First-principles data

Calculations on NaBiW2O8 [I-4] with HSE06 hybrid DFT yield a formation energy per atom of -1.97 eV/atom. With r2SCAN meta-GGA, we obtain for Li2TiAg3 [P4/nmm] a formation energy per atom of -0.07 eV/atom. Calculations on Nb2AsN [P63/mmc] with DFT (PBE) yield a formation energy per atom of -0.75 eV/atom. With r2SCAN meta-GGA, we obtain for K4Au5Sn [C2/m] a formation energy per atom of -0.34 eV/atom. Calculations on K3AsO3S [R3c] with r2SCAN meta-GGA yield a formation energy per atom of -1.69 eV/atom. With vdW-DF-cx, we obtain for WSeS [R3m] a formation energy per atom of -0.73 eV/atom. Calculations on LuMn2O5(OH) [Cm] with r2SCAN meta-GGA yield a formation energy per atom of -2.37 eV/atom. With r2SCAN+rVV10, we obtain for Ti2PoO6 [P-31m] a formation energy per atom of -2.64 eV/atom. With r2SCAN meta-GGA, we obtain for Fe2NiAl [P42/mmc] a formation energy per atom of -0.28 eV/atom. With HSE06 hybrid DFT, we obtain for Na4Li11Nb5O20 [I-4] a formation energy per atom of -2.41 eV/atom. Calculations on Ta5RuB4 [Pmm2] with DFT (PBE) yield a formation energy per atom of -0.70 eV/atom. With DFT (PBE), we obtain for PbTiO3 [P4122] a formation energy per atom of -2.28 eV/atom. Measurements on PbTiO3 (P4mm) find a formation enthalpy of -1194 kJ/mol (298 K, Kubaschewski's thermochemical tables). With DFT (PBE), we obtain for Lu2Sc2Hf3O12 [P1] a formation energy per atom of -3.49 eV/atom. Calculations on MgBe2P2 [P-3m1] with LAK yield a formation energy per atom of -0.52 eV/atom. Calculations on RbTlBr2 [R-3m] with r2SCAN+rVV10 yield a formation energy per atom of -1.45 eV/atom. With r2SCAN meta-GGA, we obtain for La2S3 [Pnma] a formation energy per atom of -2.52 eV/atom. In the lab, La2S3 (Pnma) shows a formation enthalpy of -1184 kJ/mol. With r2SCAN meta-GGA, we obtain for ScAlC [Cmcm] a formation energy per atom of -0.37 eV/atom. With r2SCAN meta-GGA, we obtain for Lu3Pt4Ge4 [Immm] a formation energy per atom of -1.00 eV/atom. Calculations on EuMgPBr [P63mc] with r2SCAN+rVV10 yield a formation energy per atom of -1.51 eV/atom. With DFT-LDA, we obtain for alpha-Zr2N2S a formation energy per atom of -1.98 eV/atom. Calculations on Li2AuCl3 [C2/m] with r2SCAN+rVV10 yield a formation energy per atom of -1.44 eV/atom. Calculations on Li3FeSe2I2 [P-4m2] with r2SCAN+rVV10 yield a formation energy per atom of -1.03 eV/atom. With HSEsol, we obtain for Cs2ZrSe3 [Cmcm] a formation energy per atom of -1.57 eV/atom. Calculations on Cs2PdTeO5 [C2/m] with r2SCAN meta-GGA yield a formation energy per atom of -1.28 eV/atom. Calculations on Li2CdSnS4 [Pmn21] with r2SCAN meta-GGA yield a formation energy per atom of -1.01 eV/atom. Calculations on Tl2SrO4 [Pnma] with r2SCAN meta-GGA yield a formation energy per atom of -1.49 eV/atom. Calculations on NiTa3S6 [P63/mcm] with r2SCANh yield a formation energy per atom of -1.22 eV/atom. With DFT (PBE), we obtain for LiB6 [Fm-3m] a formation energy per atom of 0.04 eV/atom. Calculations on RbAuI2 [I-42d] with DFT (PBE) yield a formation energy per atom of -0.76 eV/atom. With r2SCAN+U+rVV10, we obtain for MgCoWCl7 [C2/m] a formation energy per atom of -1.38 eV/atom. Calculations on LuNiPb [P-62m] with DFT (PBEsol) yield a formation energy per atom of -0.43 eV/atom. Calculations on KNaSiF6 [P42/mmc] with r2SCAN meta-GGA yield a formation energy per atom of -3.36 eV/atom.